Computed values

formula	space group	case	functional	remark	volume [Å³/atom]	measured
stannite Cu2HgSiTe4	I-42m	+3% biaxial strain in the (110) plane	DFT (PBEsol)	-	28	-
TaRh3	P63/mmc	-	vdW-DF3-opt1	-	14	TaRh3 (Pm-3m): volume = 14.38 Å³/atom (diffraction)
Pt6SiGe3	C2/m	+0.8% uniaxial strain along [100]	PET-OMAD-S (machine-learned potential)	-	16	-
EuMnSbF	Pmmn	-	PET-OMat-S (machine-learned potential)	doubtful: it relaxed to a cell whose proportions differ from the given one's by over 8%	23	EuMnSbF (P4/nmm): volume = 21.93 Å³/atom (293 K, diffraction)
TaV2W2Mo	Amm2	-	r2SCAN meta-GGA	-	15	-
rock-salt YN	Fm-3m	+1% biaxial strain in the (001) plane	HSE06 hybrid DFT	-	15	unstrained YN (Fm-3m): volume = 14.65 Å³/atom (diffraction)
CaTe	P63/mmc	+1.5% uniaxial strain along [1-100]	DFT (PBEsol)	-	32	unstrained CaTe (Fm-3m): volume = 31.93 Å³/atom (diffraction)
ordered AgI0.25Cl0.75	Pm-3m	-	DFT-LDA	-	21	-
Ga2S2Te	Cc	+3% axial strain in the [100] direction	HSE06 hybrid DFT	-	27	-
ZrWSn2S8	C2/m	-	r2SCAN+D3(BJ)-ATM	-	23	-
ordered Mg0.5Zn0.5S	R-3m	-	DFT-LDA	-	22	-
K2AgNbO4	I-4	-	r2SCAN meta-GGA	-	19	-